{"formula": "MnPt4Li3", "sg": "Pmmm", "xc": "PBEsol+DMFT", "largest long-lived d-shell local moment in the paramagnetic state [μ_B]": 3.956, "highest instantaneous on-site magnetic moment of the d electrons [μ_B]": 4.054}
{"formula": "ZrNbW4Cr2N4", "sg": "I4mm", "case": "+2.4% uniaxial strain along [001], other dimensions held", "xc": "r2SCAN meta-GGA", "electronic density of states near the Fermi level (within about 0.4 eV) [states/eV per atom]": 0.362, "axial stress under uniaxial loading (tensile positive) [GPa]": 10.89}
{"formula": "TaTi3C4", "sg": "Pm-3m", "case": "in the Hf3TaC4 lattice", "xc": "r2SCAN meta-GGA", "avg. NN distance r_NN [Å]": 2.292, "mean bond length between the Ti site and its 6 nearest neighbours [Å]": 2.292}
{"formula": "PuCoC2", "sg": "Amm2", "case": "+1.5% biaxial strain in the (001) plane", "xc": "vdW-DF2", "electronic density of states near the Fermi level (within about 0.2 eV) [states/eV per atom]": 1.456, "avg. Fermi velocity v_F [10⁵ m/s]": 0.879, "spin polarization near the Fermi level [%]": 90.68, "largest atomic spin magnetic moment [μ_B]": 5.071}
{"formula": "Fe9Al2In", "sg": "P-3m1", "xc": "PET-OMat-S (machine-learned potential)", "volume per atom [Å^3/atom]": 12.8}
{"formula": "Sr3SnH2", "sg": "Cmcm", "xc": "PET-OMat-S (machine-learned potential)", "volume per atom [Å^3/atom]": 27.2}
{"formula": "Ni2RhAl4", "sg": "R-3m", "xc": "PET-OMat-S (machine-learned potential)", "volume per atom [Å^3/atom]": 13.8}
{"formula": "V2Ta4C3N3", "sg": "P3m1", "xc": "r2SCAN meta-GGA", "compression modulus [GPa]": 320}
{"formula": "Ba4AsBr5", "sg": "Immm", "xc": "MACE-MPA-0 (machine-learned potential)", "arithmetic mean of the Voigt and Reuss shear moduli [GPa]": 10.62, "Young's modulus (Voigt–Reuss–Hill average) [GPa]": 27.05, "ν (Hill average)": 0.274, "polycrystalline longitudinal elastic wave velocity v_l [km/s]": 2.876, "transverse acoustic velocity v_T in polycrystalline form [km/s]": 1.605, "Debye temperature Θ_D from the average sound velocity [K]": 154.0}
{"formula": "Ca2LaInS4", "sg": "Imma", "case": "ordered, space group Imma, 46% unlike pairs", "xc": "HSE06 hybrid DFT", "remark": "doubtful: it includes the strain energy of another functional's geometry", "E − E(P2/m ordering) [meV/atom]": 0.369}
{"formula": "Zr27O49", "sg": "P3m1", "xc": "r2SCAN meta-GGA", "volume per atom [Å^3/atom]": 11.6}
{"formula": "wurtzite CdTe", "sg": "P63mc", "xc": "DFT (PBEsol)", "electron band mass [m_0]": 0.06, "experiment": "CdTe (F-43m): electron mass = 0.096 m_e"}
{"formula": "Si24H56BiI9N4", "sg": "P-1", "xc": "r2SCAN meta-GGA", "volume per atom [Å^3/atom]": 19.6}
{"formula": "Lu2Cu2SrPbS6", "sg": "Amm2", "xc": "DFT (PBEsol)", "volume per atom [Å^3/atom]": 20.2}
{"formula": "CaSc2CSn", "sg": "P4/mmm", "xc": "LAK", "volume per atom [Å^3/atom]": 20.9}
{"formula": "CaMgGe2P4", "sg": "I-4", "case": "on the lattice of CaMgSi2P4", "xc": "EV93", "harmonic average of the effective mass of holes over crystal directions [m_0]": 0.515}
{"formula": "C2CdN2Se2", "sg": "P21/c", "xc": "vdW-DF3-opt2", "harmonic average of the effective mass of holes over crystal directions [m_0]": 1.219}
{"formula": "rock-salt NbC", "sg": "Fm-3m", "xc": "PBEsol+DMFT", "largest long-lived d-shell local moment in the paramagnetic state [μ_B]": 0.072, "highest instantaneous on-site magnetic moment of the d electrons [μ_B]": 1.655, "m*/m_band": 1.059}
{"formula": "Ba4Pd4Li3CuZn4", "sg": "R3m", "xc": "r2SCAN meta-GGA", "theoretical energy gap [eV]": 0.00}
{"formula": "Ga5AlN4P2", "sg": "R3", "xc": "r2SCAN meta-GGA", "electron band mass [m_0]": 0.17}
{"formula": "AuAlS2", "sg": "R3m", "xc": "r2SCAN50", "theoretical energy gap [eV]": 4.81}
{"formula": "YIn2AlSb4", "sg": "I4/mmm", "xc": "PET-MAD-S 1.6 (machine-learned potential)", "remark": "without LO-TO splitting", "maximum zone-center phonon frequency (no LO-TO splitting) [cm^-1]": 246}
{"formula": "Mg2ScAs2", "sg": "P-3m1", "case": "-3% biaxial strain in the (10-10) plane, other dimensions held", "xc": "HSE06+D3(BJ)", "electronic density of states near the Fermi level (within about 0.2 eV) [states/eV per atom]": 0.337, "E_strain [meV/atom]": 20.59, "average in-plane normal stress (+ tensile, − compressive) [GPa]": -6.052}
{"formula": "As2STe2", "sg": "P2/m", "xc": "r2SCANh", "theoretical energy gap [eV]": 0.63}